Simulation summary

According to HSE, wurtzite aluminum antimonide (P6<sub>3</sub>mc) has a computed E<sub>g</sub> of 1.65 eV. In the lab, AlSb (F-43m) shows a band gap of 1.63 eV (300 K, bulk). According to r²SCAN, Zn<sub>15</sub>Hf<sub>16</sub>OsO<sub>48</sub> (R3) has a computed E<sub>g</sub> of 2.19 eV. At the HSE level, AgGePH<sub>3</sub>I<sub>2</sub>Br (Cc) shows a computed E<sub>g</sub> of 2.65 eV. According to HSE, Co<sub>2</sub>Cr<sub>3</sub>O<sub>12</sub> (P2<sub>1</sub>/c) has a computed E<sub>g</sub> of 2.96 eV. According to HSE06+D3, LuGaS2 (R-3m) has a computed E<sub>g</sub> of 1.63 eV. According to HSE, Nb<sub>2</sub>Mo<sub>3</sub>O<sub>14</sub> (Cm) has a computed E<sub>g</sub> of 3.12 eV. At the HSE level, Pb<sub>2</sub>Bi<sub>2</sub>Cu<sub>2</sub>O<sub>4</sub>TeSe (Pmma) shows a computed E<sub>g</sub> of 0.65 eV. At the HSE level, Co<sub>3</sub>Al<sub>5</sub>O<sub>12</sub> (R3) shows a computed E<sub>g</sub> of 4.17 eV. At the HSE level, Tl<sub>3</sub>ScIn<sub>2</sub>Se<sub>6</sub> (C2/m) shows a computed E<sub>g</sub> of 0.30 eV. According to HSE, Ba<sub>35</sub>GdSnGe<sub>15</sub>O<sub>4</sub> (Pm) has a computed E<sub>g</sub> of 0.00 eV. At the HSE level, Sb5O6Cl3 (R-3) shows a computed E<sub>g</sub> of 4.58 eV. According to r²SCAN, WMo2B2 (Pmmn) has a computed E<sub>g</sub> of 0.00 eV. According to r²SCAN, L12 TmPt<sub>3</sub> (remark: 4f levels left out) has a computed E<sub>g</sub> of 0.00 eV. At the r²SCAN level, Ca<sub>2</sub>LaZn<sub>2</sub>Si<sub>2</sub>O<sub>8</sub>(AsO<sub>4</sub>) (I4<sub>1</sub>/acd) shows a computed E<sub>g</sub> of 3.44 eV. According to DD-RSH-CAM with spin-orbit coupling, Zn<sub>3</sub>Ta<sub>2</sub>O<sub>8</sub> (C2/c) has a computed E<sub>g</sub> of 6.86 eV. Experiment gives Zn3Ta2O8 (C2/c) a band gap of 4.5 eV (powder, UV-Vis diffuse reflectance). At the r²SCAN level, Hf<sub>5</sub>In<sub>3</sub>N<sub>3</sub> (R3m) shows a computed E<sub>g</sub> of 0.00 eV.